AlBN2 (space group P3m1), +1.2% biaxial strain in the (10-10) plane / DFT-PBEsol / volume per atom: 8.4 Å^3/atom
bcc Ta, at 12 GPa / DFT-r2SCAN / volume per atom: 17.2 Å^3/atom [observed: Ta (Im-3m) at ambient pressure: volume 18.01 Å³/atom (diffraction)]
half-Heusler TiNiGe (space group F-43m), at 3 GPa / AM05 / hole effective mass (harmonic mean over directions): 0.883 m_0
zinc-blende BeS / DFT-r2SCAN / hole effective mass (harmonic mean over directions): 0.468 m_0
half-Heusler ScNiSb (space group F-43m) / DFT-PBEsol / incompressibility: 115 GPa
AlGaN2 (space group #115) / HSE06@PBE / calculated bandgap: 4.08 eV
Ni2YSi2 (space group #139) / PBE+SOC / density of states within about 0.2 eV of the Fermi energy: 0.616 states/eV per atom
Ag (space group #225) / DFT-PBE / volume per atom: 17.8 Å^3/atom [observed: volume 17.06 Å³/atom (diffraction)]